DFT results

Formula	Space group	Case	Theory	Theoretical smallest valence-to-conduction band gap at the same k-point [eV]	experiment
ZrRuN2	R-3m	+3% uniaxial strain along [11-20], other dimensions held	HSE06@PBE	1.903	-
In3GaP3As	Pmm2	-2.4% biaxial strain in the (001) plane	HSE06@PBE	1.190	-
hexagonal ordered W₀.₅Mo₀.₅S₂	P-6m2	at 0.5 GPa	HSE06@PBE	2.175	W0.5Mo0.5S2 (alloy, P63/mmc) at ambient pressure: smallest direct gap = 1.92 eV (80 K, reflectance)
cubic Na₂TaNbO₆	Fm-3m	-	SCAN	2.436	-
orthorhombic Nb₂O₅	Pmm2	+3% biaxial strain in the (001) plane	HSE06@PBE	3.735	unstrained Nb2O5 (orthorhombic, Pbam): band gap = 3.5 eV
rhombohedral MgZnHf₂O₆	R3	-0.8% biaxial strain in the (0001) plane	GLLB-SC	7.691	-
trigonal HfSi₇C₈	P3m1	on the lattice of GeSi7C8	B3LYP	2.724	-
AgAsO3	R3m	-	r²SCAN0	2.768	-
Sn3MgO4	-	sheet, -0.75% biaxial strain in its plane	HSE06	3.525	-
hexagonal Sc₂InGaO₆	P-6m2	-	HSEsol	4.158	-
trigonal ordered GaSe₀.₇₅S₀.₂₅	P3m1	-	HSE06	1.891	-
hexagonal ordered AlSe₀.₅S₀.₅	P-6m2	-2.25% biaxial strain in the (0001) plane, other dimensions held	HSE06	3.055	-